Simulation summary

We ran r2SCAN on OsPdP (F-43m) (on the lattice of OsPdAs) and found that its mean distance to the nearest neighbour is 2.494 Å and its mean distance from the P site to its 8 nearest neighbours is 2.494 Å.

We ran TM on RbYS2 (R3m) and found that its volume is 27.0 Å³ per atom. In the lab, RbYS2 (R-3m) shows a volume of 26.95 Å³/atom (302 K, diffraction).

We ran r2SCAN on Ga4Sb3P (P-43m, No. 215) and found that its volume is 26.5 Å³ per atom.

We ran r²SCAN+rVV10+SOC on GaSb3Se3Te3 (Pm, No. 6) and found that its volume is 28.8 Å³ per atom.

We ran PBEsol on CsKRb2Te2 (P-3m1, No. 164) (remark: without LO-TO splitting) and found that its top optical phonon is 109 cm⁻¹.

When Li2TeIBr5 (Cm, No. 8) (under uniaxial strain of +1% in the [100] direction) is calculated with rVV10, the volume is 29.2 Å³ per atom.

We ran PBEsol on HSE06 bands + SOC on AlB2N3 (I-4m2, No. 119) (pressure: 4.5 GPa) and found that its electron mobility at 300 K (mean over directions) is 570.7 cm²/(V s), its electron mobility at 300 K (in the basal plane) is 519.8 cm²/(V s), its electron mobility at 300 K (along c) is 672.5 cm²/(V s), its hole mobility at 300 K (mean over directions) is 85.68 cm²/(V s), its hole mobility at 300 K (in the basal plane) is 91.37 cm²/(V s) and its hole mobility at 300 K (along c) is 74.31 cm²/(V s).

We ran PET-OMAD-S (machine-learned potential) on Hf4ZnGeC2 (P-6m2, No. 187) (remark: without LO-TO splitting) and found that its top optical phonon is 595 cm⁻¹.